First-principles data

When orthorhombic Ir2Sb2TaY (space group Pmn21) is calculated with LDA, the calculated minimum direct energy gap is 1.082 eV.
When tetragonal CdF6MgTl2 (space group P4/mmm) (at 3 GPa) is calculated with SevenNet-0 (machine-learned potential), the cell volume per atom is 15.6 Å^3/atom.
We ran r2SCAN+D3(BJ) on Zr3SSe3Te2 (space group P3m1) (+2.4% biaxial strain in the (0001) plane) (remark: doubtful: the gap is so narrow that the bands may be crossed or inverted) and found that its calculated minimum direct energy gap is 0.280 eV.
We ran LDA on cubic Ni7Rh (space group Fm-3m) (-1.6% biaxial strain in the (001) plane) and found that its cell volume per atom is 10.4 Å^3/atom.
We ran SCAN on monoclinic O6SnY2Zn (space group C2/m) and found that its calculated Eg is 3.19 eV.
In experiments on CuO6Sr2W (I4/m), the ordered moment is 0.57 μB (for Cu, at 3 K, by neutron diffraction, on a powder). We ran PBEsol on monoclinic CuO6Sr2W (space group C2/m) and found that its density of states within about 0.2 eV of the Fermi energy is 0.142 states/eV per atom, its spin polarisation in the vicinity of the Fermi level is -40.27 % and its highest spin magnetic moment among all atomic sites is 0.597 Bohr magnetons.
When Sc2Al3BN6 (space group R3) (+2% biaxial strain in the (0001) plane) is calculated with SOGGA, the hole effective mass mh* harmonically averaged over directions is 1.115 m_e, the strain energy is 6.746 meV/atom and the mean biaxial stress (tension positive) is 5.044 GPa.
We ran AM05 on tetragonal La3Ni2S6 (space group I4/mmm) and found that its density of states within about 0.4 eV of the Fermi energy is 0.638 states/eV per atom.